Computed values

PET-OMat-S (machine-learned potential) predicts that FeGa5Os4 (P4/mmm) ((110) in-plane biaxial strain of -0.8%) has a volume per atom of 13.8 A^3/atom. PET-MAD-S 1.6 (machine-learned potential) predicts that Ir4PdTa5 (P4/mmm) has a volume per atom of 16.0 A^3/atom. PET-MAD-S 1.6 (machine-learned potential) gives Cd5HgSSe5 (P3m1) a volume per atom of 28.4 A^3/atom. mBEEF predicts that thallium antimony telluride (R-3m) (under 3 GPa) has a volume per atom of 30.9 A^3/atom. Experiment gives TlSbTe2 (R-3m) at ambient pressure a volume of 32.93 Å³/atom (diffraction).